ZnMgCaAs2 (P3m1) | hybrid DFT (HSE06) | calculated E_g: 1.60 eV
ZrIr (Pm-3m) | DFT (r2SCAN) | atomic volume: 17.8 A^3/atom [experiment: volume = 18.26 Å³/atom (diffraction)]
cubic perovskite strontium metasilicate | DD-RSH-CAM with spin-orbit coupling | calculated E_g: 6.12 eV
Y4As3 (I-43d) | r²SCAN+D4 | density ρ: 5.86 g/cm³ | signed distance to the hull of all other phases (positive above): 101 meV/atom | density of states at the Fermi energy: 0.91 per eV per atom
Ag3Pd6Sb (P21/m) | DFT (r2SCAN) | G-modulus: 39 GPa | tensile modulus: 106 GPa
InSb3Se6 (P21/m) | hybrid DFT (HSE06) | calculated direct gap E_g^dir: 0.75 eV | calculated E_g^SOC: 0.63 eV
Mo3Nb4Ti (Pmmm) | DFT (r2SCAN) | minimum over directions of the r2SCAN phonon-limited resistivity ρ at 300 K: 14.19 micro-ohm cm | r2SCAN electrical resistivity anisotropy ratio (max/min): 1.90 | r2SCAN electron-phonon resistivity at 77 K in the Ziman approximation: 2.64 micro-ohm cm | r2SCAN phonon-limited TCR at 300 K: 0.368 % per K | electron transport lifetime τ_tr at 300 K (Drude model, r2SCAN): 7.2 fs | Drude plasma frequency calculated with r2SCAN: 5.99 eV
ordered Ta0.5Nb0.5O2 (P21) | a calculation of effective masses (r²SCAN on HSE06's structure, without spin-orbit coupling) | splitting between the top two valence bands at the VBM: 0.46 eV
Zn2Ti4O (C2/m) | DFT (r2SCAN) | largest site-resolved magnetic moment: 0.42 μ_B | magnetization: 0.00 T | magnitude of the spin polarization at the Fermi level: 0.00 % | energy by which FM order is favored over the best competing order: -12 meV per magnetic atom
MAX-phase GaZr2C | DFT (r2SCAN) | spin polarization P of the electric current (P < 0 for minority spin): 0.00 % | lowest Drude plasma frequency in any crystal direction: 1.85 eV | highest Drude plasma frequency along any direction: 4.62 eV | ρ × λ: 19.1 10⁻¹⁶ Ω m² | best-axis ρλ product: 14.1 10⁻¹⁶ Ω m² | ρλ along the worst axis: 65.3 10⁻¹⁶ Ω m²
beta-iron(II) molybdate | r²SCAN+U+rVV10 | total magnetic moment per atom: 0.00 μB per atom
Al2Ge2O7 (C2/c) | DFT (PBEsol) | density ρ: 4.07 g/cm³ | signed distance to the hull of all other phases (positive above): 48 meV/atom
Zn3Ni12Hf (Im-3m) | DFT (r2SCAN) | mean interband contribution to Im ε between 800 and 2500 nm: 52.6 | spectrally averaged (700–1350 nm) volume-normalised absorption of a small nanosphere in water: 3.7 μm² per μm³ | spectrally averaged (400–700 nm) volume-normalised absorption of a small nanosphere in water: 14.3 μm² per μm³
La3GaTe6 (Cmc21), (110) surface | r²SCAN+rVV10 | γ_surf: 0.51 J/m2
CdBeGe2P4 (I-4) | DFT (r2SCAN) | lattice thermal conductivity along the a axis at 300 K from the Boltzmann transport equation with r2SCAN: 21.45 W/m-K | lattice thermal conductivity along the b axis at 300 K (BTE, r2SCAN): 21.45 W/m-K | c-axis phonon thermal conductivity κ_ph at T = 300 K (Boltzmann transport equation, r²SCAN meta-GGA): 17.59 W/m-K | phonon mean free path at 50% cumulative lattice thermal conductivity at 300 K (BTE, r2SCAN): 398.9 nm | isotopically pure average lattice thermal conductivity at 300 K (r2SCAN, BTE): 21.83 W/m-K | r2SCAN BTE 4ph share of heat-carrying phonon scattering at T = 300 K: 6.4 %
Sn6Mn6Sm (P6/mmm) | DFT (r2SCAN) (remark: 4f moments left out; the magnetic order is undecided) | largest site-resolved magnetic moment: 3.79 μ_B | magnetization: 0.95 T | magnitude of the spin polarization at the Fermi level: 25 % | energy by which FM order is favored over the best competing order: 2 meV per magnetic atom [experiment: Sn6Mn6Sm (Immm): saturation moment per atom = 1 μB (2 K, magnetization isotherms)]